Simulation summary

r²SCAN predicts that Al₂As₃B₅Sb₄ (space group R3m, no. 160) has a calculated energy band gap of 0.0 eV.
GGA-PBEsol gives Cu₃Ga₅Ru (space group I4̄m2, no. 119) (at 20 GPa) (remark: doubtful) a density of states within about 0.2 eV of the Fermi energy of 0.383 states/eV per atom.
DFT-LDA gives C₁₄H₄Se₁₂ (space group P2₁, no. 4) (at the lattice parameters of C₁₄H₄S₁₂) an orientationally averaged effective hole mass (harmonic average) of 0.990 m₀.
optB88-vdW gives 2H-NbS2 (space group P63/mmc) (-2% uniaxial strain along [11-20]) a calculated energy band gap of 0.0 eV. In experiments on unstrained NbS2 (2H, P63/mmc), the band gap is 0 eV (a metal, no gap).
HSE gives CsF (space group Fm3̄m, no. 225) (at the lattice parameters of TlF) a calculated energy band gap of 7.0 eV. When unstrained CsF (rocksalt, Fm-3m) is measured, the band gap is 9.9 eV.
SCAN gives P₄Zr₃ (space group I4̄3d, no. 220) a density of states within about 0.4 eV of the Fermi energy of 0.189 states/eV per atom.
r²SCAN predicts that FeLiMgO₃ (space group Imm2, no. 44) (-1.5% [001] uniaxial strain) has an average electron effective mass of 3.07 m₀.
r2SCAN+D3(BJ) predicts that rhombohedral S (space group R3̄, no. 148) (at 1.5 GPa) has a V/N of 21 Å3/atom. As measured, S (R-3) at ambient pressure has a volume of 23.56 Å³/atom (183 K, diffraction).
GGA-PBEsol gives F₆Mn₂Pb (space group P3̄1m, no. 162) (magnetic moments reversed on every other (0001) plane) a largest local magnetic moment (spin contribution) of 4.538 μB and a total energy relative to the ferromagnetically initialized calculation of -2.15 meV per Mn atom.
HSE gives corundum-type In₂S₃ (sheared by +5.4% between the [112̄0] and [11̄00] axes) a calculated energy band gap of 1.4 eV. As measured, unstrained In2S3 (β, I41/amd) has a band gap of 2.0 eV (direct).
PET-OMat-S (machine-learned potential) predicts that Li2Ti3NbO8 (space group P4332) has a bulk modulus K of 115 GPa.
r²SCAN gives YPO4 (space group I41/amd) a min. optical phonon freq. at Γ (imag. as negative) of -773.6 1/cm.